Calculations on Sn6Si3Ge (R3m) (at 3 GPa) with r2SCAN yield a mean atomic volume of 27.7 Å³/atom. With PET-OMAD-S+D3(BJ) (machine-learned potential), we obtain for CaZn3W4O16 (P2) a mean atomic volume of 11.2 Å³/atom. With PBEsol, we obtain for RuPtNi2Ge2 (P4mm) a mean atomic volume of 13.1 Å³/atom. With LDA, we obtain for Co6N (P-31m) a mean atomic volume of 9.4 Å³/atom. Calculations on Ca4ZnIn (P4/mmm) with PET-MAD-S 1.6 (machine-learned potential) yield a mean atomic volume of 31.8 Å³/atom. Calculations on Ta8Al (I4/mmm) ((001) in-plane biaxial strain of -0.5%) with r2SCAN+SOC yield a mean atomic volume of 17.8 Å³/atom. Calculations on CsScS2 (P63/mmc) (P = 6 GPa) with LDA yield a mean atomic volume of 22.0 Å³/atom. With r2SCAN+D3(BJ), we obtain for TiSnPt2S7Te (Cm) a mean atomic volume of 21.4 Å³/atom. With rVV10, we obtain for Ge2Bi2Se5 (R3m) a mean atomic volume of 28.0 Å³/atom. Calculations on Ti2Co3Al (R-3m) with MS-B86bl yield a mean atomic volume of 12.6 Å³/atom. Calculations on Hg4ZnSe2Te3 (R3m) with Stillinger-Weber (force field) yield a mean atomic volume of 30.1 Å³/atom. With LDA, we obtain for CsRbNa2Ti2O6 (Amm2) a mean atomic volume of 14.5 Å³/atom. Calculations on Ag2ZnGeSe3S (Cm) with PET-OMAD-S (machine-learned potential) yield a mean atomic volume of 23.3 Å³/atom. With r2SCAN+D3(BJ), we obtain for NbTe2 (R3m) a mean atomic volume of 26.9 Å³/atom. Experiment gives NbTe2 (C2/m) a volume of 26.20 Å³/atom (diffraction). With r2SCAN, we obtain for SnGe4S2Te3 (Cm) a mean atomic volume of 26.3 Å³/atom. Calculations on Ga2Al3P3As2 (Imm2) (P = 2 GPa) with GFN1-xTB (tight binding) yield a mean atomic volume of 21.4 Å³/atom. With LAK, we obtain for Ni2AuSn (Fm-3m) a mean atomic volume of 15.3 Å³/atom. With OFR2, we obtain for ZrCoSi (P4/nmm) a mean atomic volume of 14.7 Å³/atom. With r2SCAN, we obtain for Ba3Sn2O7 (Cmmm) ((001) in-plane biaxial strain of +2%) a mean atomic volume of 16.3 Å³/atom. With BEEF-vdW, we obtain for Hf4NbMoC6 (C2/m) a mean atomic volume of 11.9 Å³/atom. Calculations on Co2HfSi2 (Fmmm) with PET-OMat-S (machine-learned potential) yield a mean atomic volume of 13.4 Å³/atom. Calculations on PbHg3Se2Te2 (Cm) with PBEsol0 yield a mean atomic volume of 31.4 Å³/atom. Calculations on HfTi4S10 (C2/m) ((001) in-plane biaxial strain of +1.6%) with rVV10 yield a mean atomic volume of 20.7 Å³/atom. Calculations on Cu3AsS2Se2 (C2) with HSE06 yield a mean atomic volume of 20.0 Å³/atom. With PBEsol, we obtain for Hg2Cd3S2Te3 (R3m) a mean atomic volume of 30.4 Å³/atom. With r2SCAN+D3(BJ)+SOC, we obtain for LaZrN2 (R-3m) a mean atomic volume of 14.5 Å³/atom. Calculations on Sn5Si2C (P3m1) (P = 4 GPa) with HSE06 yield a mean atomic volume of 24.5 Å³/atom. Calculations on Al3InGa2As2P4 (C2) with PET-OMAD-S (machine-learned potential) yield a mean atomic volume of 21.9 Å³/atom. Calculations on AgCuIn (I4mm) with HSE06 yield a mean atomic volume of 17.2 Å³/atom. Calculations on AgHSe (Aem2) (+2% biaxial strain in the (100) plane) with r2SCAN+D3(BJ) yield a mean atomic volume of 20.4 Å³/atom. With optB86b-vdW, we obtain for HfPt2Te6 (R-3) a mean atomic volume of 28.0 Å³/atom. Calculations on GaAl3AsSb3 (Amm2) (P = 2 GPa) with HSE06 yield a mean atomic volume of 26.8 Å³/atom.